Computed values

TaTiSi4 (space group F222); optB88-vdW; density of states within about 0.2 eV of the Fermi level: 0.258 states/eV per atom
Sr4RhSbO8 (space group C2/m), uniaxial strain ε = +0.75% along [010]; DFT (PBEsol); energy relative to the unstrained cell: 0.559 meV/atom; uniaxial stress, positive in tension: 1.664 GPa
IrPt3GeSi3 (space group Pm); r2SCAN meta-GGA; density of states within about 0.2 eV of the Fermi level: 0.223 states/eV per atom
ordered MoS0.5Se1.5 (space group P-6m2), (0001)-plane biaxial strain: -1%; HSE06@PBE; theoretical smallest direct gap: 1.640 eV
ordered SnS1.5Se0.5 (space group P3m1); HSE06@PBE; theoretical smallest direct gap: 1.735 eV
SnCd3Se3Te (space group Pmmm); r2SCAN meta-GGA; density of states within about 0.2 eV of the Fermi level: 0.146 states/eV per atom
HfSn3Se8 (space group Cmmm); MACE-MPA-0 (machine-learned potential); lowest optical phonon at the zone centre (negative if imaginary): -58.20 cm⁻¹
MnPd2Sb (space group P4/mmm), spins ferromagnetic; AM05; magnetic moment: 1.04 μB per atom; vs lab value: MnPd2Sb (Fm-3m): saturation moment per atom 1.1 μB (powder)
WReSe3Te (space group Imm2); PBE+D3(BJ); largest spin moment on one atom: 0.465 μB
CaZn2Si2 (space group P4/nmm); PET-OMAD-S (machine-learned potential); lowest optical phonon at the zone centre (negative if imaginary): -55.76 cm⁻¹
Zn3TlPAs2 (space group P-6m2), (0001)-plane biaxial strain: +1%; optB88-vdW; theoretical band gap: 0.00 eV
Pd2NCl (space group P42); DFT (PBE); formation energy: 0.33 eV per atom